compound & symmetry & case & theory & calculated E$_g$ [eV] & lab value \\
\hline
In3AlAs2Sb2 & Pmm2 & +3% uniaxial strain along [010], other dimensions held & GAM & 0.0 & - \\
ZnN$_6$ & C2, #5 & +3% uniaxial strain along [100] & DD-RSH-CAM & 6.9 & - \\
SnNbSeTe$_3$ & P3m1, #156 & - & MS2 & 0.0 & - \\
WNbSSe$_3$ & P3m1, #156 & +1.6% biaxial strain in the (0001) plane & HSEsol & 0.0 & - \\
Zn$_2$As$_2$O$_7$ & C2/m, #12 & at 15 GPa & PBEsol0 & 5.5 & - \\
Cd$_2$Be$_2$Se$_3$Te & Pm, #6 & - & evGW@r2SCAN & 2.0 & - \\
Ga$_4$Mn & Im$\bar{3}$m, #229 & +1% biaxial strain in the (111) plane & HSE06 hybrid DFT & 0.0 & unstrained Ga4Mn (Im-3m): band gap 0 eV (a metal, no gap) \\
Al$_4$Ba$_3$O$_9$ & R$\bar{3}$m, #166 & - & evGW0@r2SCAN & 6.1 & - \\